| crystal | symmetry | lab value | functional | average volume per atom [Å3/atom] |
|---|---|---|---|---|
| CsI6Li4Rb | C2/m, #12 | - | PBE | 37.3 |
| Zr3Si3N8 | R-3m | - | MACE-MPA-0 (machine-learned potential) | 11.2 |
| ordered Sn0.25Si0.75 | P3m1, #156 | - | PBE | 24.0 |
| AgCaP | P-62m, #189 | volume = 19.93 Å³/atom (diffraction) | SevenNet-0 (machine-learned potential) | 20.3 |
| CdI2-type MgBr2 | P-3m1 | - | PBE+D3(BJ) | 26.3 |
| gamma-AlLiO2 | - | volume = 10.43 Å³/atom (345 K, diffraction) | rigid-ion Morse (force field) | 10.0 |
| rhombohedral graphite (C) | R-3m, #166 | volume = 8.74 Å³/atom (diffraction) | r2SCAN+rVV10 | 8.7 |
| AgAs2CuS2 | Pmn2_1, #31 | - | PET-OMAD-S (machine-learned potential) | 20.7 |